Simulation summary

formula & symmetry & system & theory & remark & highest Γ-point phonon frequency [1/cm] & experimental value \\
\hline
ruthenium monosilicide & P2$_{1}$3, no. 198 & in the CoSi lattice & SevenNet-l3i5 (machine-learned potential) & without LO-TO splitting & 464 & - \\
α-lithium iodate & - & - & PBE & without LO-TO splitting & 768 & highest zone-centre phonon 848 cm⁻¹ (single crystal, E1 polar mode, Raman) \\
2H-WSe2 & P63/mmc & - & r2SCAN+D3(BJ)-ATM & without LO-TO splitting & 310 & highest zone-centre phonon 310 cm⁻¹ (resonant Raman scattering) \\
TaNb2C3 & R32 & +3% uniaxial strain along [0001] & PET-MAD-S 1.6 (machine-learned potential) & without LO-TO splitting & 492 & - \\
boron arsenide & - & freestanding sheet & PBE & without LO-TO splitting & 815 & - \\
HgAs$_{2}$O$_{6}$ & P$\bar{3}$1m, no. 162 & (0001) plane strained biaxially by +1.5% & PBEsol & without LO-TO splitting & 694 & - \\
CaGaSiH & P3m1 & - & PBE+D3 & without LO-TO splitting & 1157 & - \\
InAlAsSb & Pmm2, no. 25 & - & PBE & without LO-TO splitting & 315 & - \\
GaAlP$_{2}$ & R3m, no. 160 & in the GaAlAs$_{2}$ lattice & PET-MAD-S 1.6 (machine-learned potential) & without LO-TO splitting & 377 & - \\
WMoO$_{6}$ & Amm2, no. 38 & (001) plane strained biaxially by +1% & r2SCAN & without LO-TO splitting & 957 & - \\
Ga$_{3}$AgSn & R3m, no. 160 & - & PET-OMat-S (machine-learned potential) & doubtful: it relaxed to a cell whose proportions differ from the given one's by over 8%; without LO-TO splitting & 172 & - \\
lithium hexafluoroaurate & R$\bar{3}$, no. 148 & (0001) plane strained biaxially by +0.8% & LDA & without LO-TO splitting & 623 & - \\
TiGe & F$\bar{4}$3m, no. 216 & in the SnGe lattice & PET-OMat-S (machine-learned potential) & without LO-TO splitting & 178 & - \\
Pb2HfNbO6 & I4mm & - & SevenNet-0 (machine-learned potential) & without LO-TO splitting & 700 & - \\
HfZr$_{3}$Si$_{4}$ & Pm, no. 6 & - & PET-OMat-S (machine-learned potential) & without LO-TO splitting & 384 & - \\
AlBN2 & R3m & +2% biaxial strain in the (0001) plane & PBEsol & without LO-TO splitting & 1018 & - \\